First-principles data

1. InAl3O6 (R3), N substituting for O (3-fold site), 4.17% N: revPBE total magnetization of the cell 1 μ_B, max. atomic spin moment m_s 0.507 μ_B
2. ScTaPb4 (F222, orthorhombic): DFT (PBE) D_calc 11.63 g/cm³, ⟨d_NN⟩ 3.021 Å, lattice parameter a 6.017 Å, unit cell dimension b 9.922 Å, unit-cell parameter c 10.09 Å, average distance from Pb to its 10 nearest neighbors 3.265 Å
3. ScInAlN3 (P3m1, trigonal), Va_Al×, 24-site supercell: LDA (VWN) (remark: doubtful: the moment doesn't fit the electron count, so bands are partly filled on this k-mesh) total magnetization of the cell 1.176 μ_B, max. atomic spin moment m_s 0.233 μ_B
4. indium(I) chloride, slab cut parallel to the (001) plane, thickness ~9 Å, Ag replacing the outermost In atoms: DFT (PBEsol) valence band maximum below the vacuum level 6.0 eV
5. CoFe (Cmmm, orthorhombic), (010) surface plane, 12.1 Å thin film: EAM (force field) E_surf 1.8 J/m^2
6. zirconium titanate (Pnc2, orthorhombic), Ti_Zr×, 24-site supercell, all Δμ = 0 relative to the elemental phases: DFT (PBE) formation energy 1.3 eV
7. GaTeCl (Pnnm, orthorhombic): r2SCAN+D3(BJ) lattice parameter a 5.853 Å, unit cell dimension b 14.46 Å, unit-cell parameter c 4.092 Å, D_calc 4.464 g/cm³, ⟨d_NN⟩ 2.334 Å, mean interlayer spacing ⟨d⟩ 7.231 Å [observed: a = 5.852, b = 14.466, c = 4.082 Å (diffraction, on the paper's own axes); GaTeCl (phase not stated): density 4.17 g/cm³]
8. NaLiTi2O4 (C2/m, monoclinic): PET-OMat-S (machine-learned potential) θ_D from the mean sound velocity 645.4 K
9. NaSrAs (P-62m, hexagonal), Va_As× (next to 6 Na and 3 Sr), 27-site supercell: DFT (PBEsol) average nearest-neighbor outward relaxation at the defect site -0.005 Å, greatest distance moved by any host atom 0.267 Å
10. gallium antimonide (I-4m2, tetragonal), (100) surface plane, 8.2 Å thin film: DFT (PBE) E_surf 0.4 J/m^2
11. titanium monosilicide (Fm-3m, cubic), (110) surface plane, 9.0 Å thin film: r2SCAN meta-GGA (remark: doubtful: it includes the strain energy of another functional's geometry) E_surf 2.0 J/m^2
12. CsCl-type cobalt monosilicide (Pm-3m, cubic), (110) surface plane, 11.7 Å thin film: WC net spin moment 0.2 μB/atom
13. CaMgSi (Pnma), (001) surface, 12.4 Å film: PET-OMat-S (machine-learned potential) E_surf 0.8 J/m^2
14. Sn2SiGeO8 (Immm, orthorhombic): DFT-LDA electron effective mass m* 0.25 m_0
15. Y2ScInN4 (R3m, rhombohedral): PET-MAD-S 1.6 (machine-learned potential) heat of formation -1.5 eV atom⁻¹
16. InGaAlSb3 (P3m1, trigonal), (11-20) surface plane, 4.4 Å thin film: DFT-LDA calculated band gap E_g 1.2 eV